First-principles data

Sb$_2$SeTe$_2$ in R3m, No. 160, ε$_{biax}$ = -0.8% in the (0001) plane by PBE+D3(BJ) -> volume per atom 29 Å3/atom; vs experiment: unstrained Sb2SeTe2 (R-3m): volume 30.32 Å³/atom (302 K, diffraction)
4H-SnSe2 in P63mc by PBE+D3(BJ) -> volume per atom 26 Å3/atom; vs experiment: SnSe2 (P-3m1): volume 25.73 Å³/atom (diffraction)
BiNiO3 in R3c by PBE -> E$_f$ -1.0 eV per atom
klockmannite CuSe in P63/mmc, -1% uniaxial strain along [0001] by PBEsol -> mean strain normal to the load axis 0.139 %
ThPb2 in P4/nmm by PET-OMat-S (machine-learned potential) -> single-crystal elastic constant C44 5.58 GPa, Poisson's ratio (Voigt–Reuss–Hill average) 0.366
β-silicon nitride, ε$_{biax}$ = +1% in the (10$\bar{1}$0) plane by PBEsol -> hole effective mass (harmonic mean over directions) 0.997 m_0, E$_{strain}$ 2.931 meV/atom, mean in-plane normal stress in the tension-positive convention 4.591 GPa
Ga$_6$AsSb$_5$ in P3m1, No. 156 by SevenNet-0 (machine-learned potential) -> volume per atom 29 Å3/atom
15R-silicon carbide, ε$_{biax}$ = +1% in the (0001) plane by PET-OMat-S (machine-learned potential) -> E$_{strain}$ 3.677 meV/atom, mean in-plane normal stress in the tension-positive convention 5.495 GPa
rock-salt aluminum arsenide in Fm$\bar{3}$m, No. 225 by PBEsol -> electronic density of states near the Fermi level (within about 0.2 eV) 0.396 states/eV per atom, mean magnitude of the group velocity on the Fermi surface 7.587 10⁵ m/s, energy difference ΔE with respect to the Pa$\bar{3}$ phase 77.38 meV/atom
ScAg$_2$NiF$_7$ in Imma, No. 74 by PBE+U -> E$_f$ -2.6 eV per atom
Be in P63/mmc by PBE -> volume per atom 8 Å3/atom; vs experiment: volume 8.11 Å³/atom (diffraction)
ScGaAl$_2$N$_4$ in Pm, No. 6, ε$_{biax}$ = -0.8% in the (001) plane by PBE -> cell length a 5.159 Å, b lattice parameter 3.218 Å, c-axis lattice parameter 5.671 Å, density 3.964 g/cc, average nearest-neighbor distance ⟨d$_{NN}$⟩ 1.925 Å, minimum first-shell coordination distance d$_{min}$ of Sc 2.024 Å
AgLiTa$_2$O$_6$ in R3, No. 146 by HSE06@PBE -> calculated band gap E$_g$ 4.3 eV
InAl3Sb4 in P-4m2, on the lattice of GaAl3Sb4 by LDA -> bulk elastic modulus 66 GPa
GaAl$_2$N$_3$ in Immm, No. 71 by PBE -> CBM effective mass 0.37 m_0
NaTa2S4, sheet by PBE -> electronic density of states near the Fermi level (within about 0.2 eV) 0.341 states/eV per atom